According to PBEsol, Al3BP4 (R3m) has a volume of 18.2 Å^3/atom.
According to HISS, BaCu₂Sb₂ (P4/nmm) has a computed VBM–CBM gap of 0.00 eV.
According to HSE03, ordered Al₀.₅Ga₀.₅As₀.₇₅Sb₀.₂₅ (Amm2) has a volume of 24.5 Å^3/atom.
At the PBEsol level, Pb2CdSTe2 (P-3m1) shows a single-crystal elastic constant C33 of 71.04 GPa, a single-crystal elastic constant C44 of 25.30 GPa, an isotropic Poisson ratio (VRH) of 0.324, a longitudinal wave velocity of the polycrystalline aggregate of 3.220 km/s, a polycrystalline shear wave velocity of 1.641 km/s and a Debye temperature Θ_D from the average sound velocity of 179.2 K.
At the r2SCAN level, half-Heusler TiIrSb (+2.4% uniaxial strain along [110]) shows a volume of 19.5 Å^3/atom.
At the r2SCAN+rVV10 level, Ba₂Zn₂AsSbF₂ (P4mm) (-0.5% uniaxial strain along [100]) (remark: doubtful: the gap is so narrow that the bands may be crossed or inverted) shows a computed smallest direct gap of 0.099 eV.
At the r2SCAN+D3(BJ) level, KInSi (P6̄m2) (on the lattice of KGaSi) shows a density of states N(E) averaged over approximately E_F ± 0.2 eV of 0.160 states/eV per atom and an average electron speed at the Fermi level of 3.352 10⁵ m/s.
At the HSE06 level, BaPtZnAl₂ (I4mm) shows a bulk modulus B_0 of 58 GPa.
According to r2SCAN, In3YSb2S6 (Cm) has a directionally averaged hole effective mass (harmonic mean) of 0.750 mₑ.
At the BEEF-vdW level, HfTaCu (P4/mmm) shows a volume of 17.7 Å^3/atom.
At the r2SCANh+SOC level, In3Ga5P2As6 (R3m) (at 1 GPa) shows a computed VBM–CBM gap of 0.77 eV.
At the PBEsol level, In₃PBi₂ (P3m1) (remark: doubtful; metallic, and in good metals electrons carry most of the heat; the lattice part leaves out scattering by electrons, so may be too high) shows an orientation-averaged phonon thermal conductivity at 300 K of 1.564 W/m-K, a lattice contribution to the thermal conductivity normal to the c axis at 300 K of 1.688 W/m-K, a c-axis lattice thermal conductivity at 300 K of 1.317 W/m-K and a direction-averaged lattice contribution to the thermal conductivity at 300 K with every element isotopically pure of 1.565 W/m-K.
At the MACE-MPA-0 (machine-learned potential) level, InGaSe2 (C2/c) shows a bulk modulus B_0 of 17 GPa.
At the PET-OMAD-S (machine-learned potential) level, Hf₂RhZn (Fm3̄m) shows a ΔH_f of -0.48 eV atom⁻¹.
According to PBEsol, Sc2HfC2 (Immm) has a Debye temperature Θ_D from the average sound velocity of 525.8 K.
At the AM05 level, Ge₃Si₁₁ (R3m) shows a directionally averaged hole effective mass (harmonic mean) of 0.188 mₑ.
According to SevenNet-0 (machine-learned potential), SrCaMgGa (F4̄3m) has a lowest ω_opt(Γ) (< 0 if imaginary) of 35.10 cm-1.
According to TM, CoB (Cmcm) has a density of states N(E) averaged over approximately E_F ± 0.2 eV of 0.351 states/eV per atom and an average electron speed at the Fermi level of 3.142 10⁵ m/s.
At the HSE06 level, Ba₃SrTa₂O₉ (P3̄m1) shows a computed VBM–CBM gap of 4.94 eV.
At the optB88-vdW level, ScCoC₂ (Amm2) (on the lattice of YCoC2) shows a density of states N(E) averaged over approximately E_F ± 0.2 eV of 0.460 states/eV per atom and an average electron speed at the Fermi level of 2.430 10⁵ m/s.
According to SG4, In₅AlAs₂Sb₄ (P3m1) has a volume of 31.4 Å^3/atom.
According to PET-OMAD-S (machine-learned potential), Al2TeSe4 (I4/m) (-1% uniaxial strain along [110]) has a strain-induced change in total energy of 0.302 meV per atom and an axial stress under uniaxial loading (tensile positive) of -0.397 GPa.
At the LDA level, B2 VRu (Pm-3m) shows a density of states N(E) averaged over approximately E_F ± 0.2 eV of 1.569 states/eV per atom and an average electron speed at the Fermi level of 3.179 10⁵ m/s.
According to PBEsol, CsP₃ (I4/mcm) (remark: doubtful) has a mean high-frequency relative permittivity of 5.280 and a n_avg (long-wavelength limit, mean over directions) of 2.298.
At the HSEsol level, ScVO4 (P2/c) (at 12 GPa) shows a computed VBM–CBM gap of 3.32 eV. As measured, ScVO4 (I41/amd) at ambient pressure has an optical gap of 3.49 eV (77 K, lowest band of the luminescence excitation spectrum).
At the PBEsol level, Sr2ZnNAs (P21/m) (remark: doubtful) shows a low-frequency dielectric constant of 19.0.
At the r2SCAN level, Ti₃MoSi₂ (Fmm2) shows a cell parameter a of 4.951 angstrom, a lattice constant b of 8.433 angstrom, a lattice parameter c of 8.645 angstrom, a crystallographic density D_x of 5.442 g cm⁻³, an avg. NN distance r_NN of 2.552 angstrom and a minimum first-shell distance around Ti of 2.586 angstrom.
According to HSE06, SrWS4 (I41/a) has a crystallographic density D_x of 4.155 g cm⁻³, an avg. NN distance r_NN of 2.339 angstrom, a cell parameter a of 6.355 angstrom, a lattice parameter c of 15.82 angstrom and a mean Sr-site bond distance (CN = 8) of 3.166 angstrom.
According to PET-OMAD-S (machine-learned potential), ScW₂B₄ (Immm) has a Voigt–Reuss–Hill shear modulus of 181.7 GPa, an isotropic Young's modulus in the Voigt–Reuss–Hill (VRH) scheme of 441.9 GPa, an isotropic Poisson ratio (VRH) of 0.216, a longitudinal wave velocity of the polycrystalline aggregate of 6.765 km/s, a polycrystalline shear wave velocity of 4.070 km/s and a Debye temperature Θ_D from the average sound velocity of 624.9 K.
At the PBEsol+D4 level, ordered Cs₀.₅K₀.₅H (R3m) (on the lattice of CsRbH2) shows a lowest ω_opt(Γ) (< 0 if imaginary) of 52.78 cm-1, a mean high-frequency relative permittivity of 3.131, a n_avg (long-wavelength limit, mean over directions) of 1.770 and a n_e − n_o of 0.033.
According to HSE06, Sc3Mn2Zn (P4/mmm) (remark: doubtful) has a single-crystal elastic constant C44 of 73.69 GPa, an isotropic Poisson ratio (VRH) of 0.231, a longitudinal wave velocity of the polycrystalline aggregate of 5.383 km/s, a polycrystalline shear wave velocity of 3.183 km/s and a Debye temperature Θ_D from the average sound velocity of 385.5 K.
At the PBEsol level, Ca₄SeSF₄ (C2/m) shows a lowest ω_opt(Γ) (< 0 if imaginary) of 106.9 cm-1, a mean high-frequency relative permittivity of 3.588 and a n_avg (long-wavelength limit, mean over directions) of 1.894.